Computed values

formula; symmetry; system; theory; computed band gap [eV]; observed
monoclinic K2AcAlSe4; P2/m, no. 10; -; HSE; 1.53; -
tetragonal InGa2AlSb4; P-42m, no. 111; +2% equibiaxial strain in (001), other strain components zero; GW (G0W0 from r2SCAN); 0.51; -
monoclinic PbGe2Te3; Cm, no. 8; -1% isotropic strain within the (001) plane; r²SCAN; 0.80; -
SnGe5; Imm2; -; WC; 0.00; -
monoclinic Rb2ZrCl2Br4; C2/m, no. 12; +1% axial strain in the [010] direction; HSE; 4.07; -
orthorhombic CdMg2SeTe2; C222, no. 21; -; vdW-DF; 0.66; -
orthorhombic P; Amm2, no. 38; -; HSE06+D3(BJ); 1.55; P (bulk phosphorene (black phosphorus)): band gap = 0.3 eV (298 K, bulk)
hexagonal GdCo3Pt2; P6/mmm, no. 191; -; HSE; 0.00; -
orthorhombic HgSnBiAs; I212121, no. 24; -; HISS; 0.00; -
rhombohedral Sc2GeTe4; R-3m, no. 166; -; HSE06+D3(BJ); 0.00; -
cubic NiAlGe; F-43m, no. 216; +0.8% axial strain in the [110] direction; rev-vdW-DF2; 0.00; -
trigonal Ti2SSe2Te; P3m1, no. 156; -; HSE; 0.00; -
monoclinic Cd2Sn3O8; C2/m, no. 12; at 3 gigapascals; HSE; 3.06; -
NbCo5; Cmmm; on the lattice of NbIr5; r²SCAN; 0.00; -
YZrB4; Immm; -; HSE; 0.00; -
orthorhombic KLa2F7; Cmmm, no. 65; -; ωB97X; 12.55; -
orthorhombic Sc7AlN8; Cmmm, no. 65; -; HSE; 1.17; -
orthorhombic PbZnO2; Pnma, no. 62; at 8 gigapascals; r²SCAN; 2.07; -
Hf2RhGa; P4/mmm; -; HISS; 0.00; -
rhombohedral Ba3Al4O9; R-3m, no. 166; -; HSE; 5.71; -
tetragonal K2Li2SeTe; P4mm, no. 99; -1.2% axial strain in the [110] direction; HSE; 3.23; -
trigonal GaAlAsSb; P3m1, no. 156; at 6 gigapascals; TASK; 1.35; -
orthorhombic SnGeSi4; Imm2, no. 44; -; mTASK; 0.95; -
monoclinic ScAgS2; C2, no. 5; -; r²SCAN; 1.26; -
Cu3Sn; P63/mmc; -; MS1; 0.00; Cu3Sn (Cmcm): band gap = 0 eV (metallic, no gap)
TiWPt6; P-6m2; -; HSE; 0.00; -
tetragonal Cd3Sn; P4/mmm, no. 123; in the unit cell of In3Sn; LDA; 0.00; -
Nb4Mo; P-1; -; r²SCAN; 0.00; -
SrOCl; C2/m; on the lattice of CaOCl; DD-r2SCANH; 7.18; -
K4CdP2; R-3m; -; PBEsol+D3; 0.92; -
rhombohedral CsCu2BiCl6; R-3, no. 148; -; RS-DDH; 4.59; -
BaAuZn2; R3m; on the lattice of BaCuZn2; HISS; 0.00; -